[PET-OMat-S (machine-learned potential)] rhombohedral Ba₃Te₂O₉ (space group R3̄m) (remark: without LO-TO splitting): highest-frequency Γ mode without LO–TO splitting = 711 cm⁻¹
[MACE-MPA-0 (machine-learned potential)] trigonal ZrNbMo₂N₄ (space group P3̄m1) (remark: without LO-TO splitting): highest-frequency Γ mode without LO–TO splitting = 533 cm⁻¹
[PET-OMat-S (machine-learned potential)] hexagonal Ni₆ZnIn (space group P6̄m2) (remark: without LO-TO splitting): highest-frequency Γ mode without LO–TO splitting = 273 cm⁻¹
[MACE-MPA-0 (machine-learned potential)] tetragonal Sc₄CoCu₃ (space group P4/mmm) (remark: without LO-TO splitting): highest-frequency Γ mode without LO–TO splitting = 203 cm⁻¹
[MACE-MPA-0+D3(BJ) (machine-learned potential)] monoclinic C₅H₁₁NO₂ (space group P2₁/c), at 2 gigapascals (remark: without LO-TO splitting): highest-frequency Γ mode without LO–TO splitting = 3456 cm⁻¹
[LDA] tetragonal Sc₅Ag₄Al (space group P4/mmm) (remark: without LO-TO splitting): highest-frequency Γ mode without LO–TO splitting = 279 cm⁻¹
[r²SCAN] tetragonal MnFe₈Pt₃Pd₄ (space group P4mm) (remark: without LO-TO splitting): highest-frequency Γ mode without LO–TO splitting = 291 cm⁻¹
[EAM (force field)] monoclinic PdNi₂ (space group C2/m) (remark: without LO-TO splitting): highest-frequency Γ mode without LO–TO splitting = 265 cm⁻¹
[LDA] cubic TiRuRhAl (space group F4̄3m) (remark: without LO-TO splitting): highest-frequency Γ mode without LO–TO splitting = 335 cm⁻¹
[PET-OMat-S (machine-learned potential)] ZnMn2TiO6 (space group R3) (remark: without LO-TO splitting): highest-frequency Γ mode without LO–TO splitting = 641 cm⁻¹
[PET-MAD-S 1.6 (machine-learned potential)] triclinic Hf₂Ga₃ (space group P1̄) (remark: without LO-TO splitting): highest-frequency Γ mode without LO–TO splitting = 224 cm⁻¹
[PET-OMat-S (machine-learned potential)] cubic MgNbRuAl (space group F4̄3m) (remark: without LO-TO splitting): highest-frequency Γ mode without LO–TO splitting = 350 cm⁻¹
[MACE-MPA-0 (machine-learned potential)] monoclinic NaAuS₂ (space group C2/m) (remark: without LO-TO splitting): highest-frequency Γ mode without LO–TO splitting = 308 cm⁻¹
[PBEsol] monoclinic LaCN₂Cl (space group P2₁/m), -3.6% biaxial strain parallel to (001), zero out-of-plane strain (remark: without LO-TO splitting): highest-frequency Γ mode without LO–TO splitting = 2133 cm⁻¹
[PBEsol] hexagonal K₃Bi (space group P6₃/mmc) (remark: without LO-TO splitting): highest-frequency Γ mode without LO–TO splitting = 125 cm⁻¹
[HISS] tetragonal Au₅NiBi (space group P4/mmm) (remark: without LO-TO splitting): highest-frequency Γ mode without LO–TO splitting = 159 cm⁻¹
[MACE-MPA-0 (machine-learned potential)] orthorhombic SrCuMg₂F₈ (space group Cmmm) (remark: without LO-TO splitting): highest-frequency Γ mode without LO–TO splitting = 459 cm⁻¹
[PBEsol] monoclinic NiCu₂Sn₄ (space group C2/m) (remark: without LO-TO splitting): highest-frequency Γ mode without LO–TO splitting = 234 cm⁻¹
[rVV10] triclinic C₁₄H₁₂F₁₂I₂N₂ (space group P1̄) (remark: without LO-TO splitting): highest-frequency Γ mode without LO–TO splitting = 3031 cm⁻¹
[HSE06] cubic RhCu₇ (space group Fm3̄m) (remark: without LO-TO splitting): highest-frequency Γ mode without LO–TO splitting = 256 cm⁻¹
[PET-OMAD-S (machine-learned potential)] rhombohedral Hg₇Se₅Te₂ (space group R3m) (remark: without LO-TO splitting): highest-frequency Γ mode without LO–TO splitting = 172 cm⁻¹
[SevenNet-0 (machine-learned potential)] rhombohedral Ni₂CuIn₄ (space group R3̄m) (remark: without LO-TO splitting): highest-frequency Γ mode without LO–TO splitting = 219 cm⁻¹
[PET-OMat-S (machine-learned potential)] MnFe4Pd2Ni (space group P4/mmm) (remark: without LO-TO splitting): highest-frequency Γ mode without LO–TO splitting = 259 cm⁻¹
[SevenNet-0+D3(BJ) (machine-learned potential)] orthorhombic CO₂ (space group Pbcn) (remark: without LO-TO splitting): highest-frequency Γ mode without LO–TO splitting = 2371 cm⁻¹; vs measured: CO2 (alpha-CO2 (cubic), Pa-3): highest zone-centre phonon = 2344 cm⁻¹ (film, 65 K, infrared transmission spectroscopy)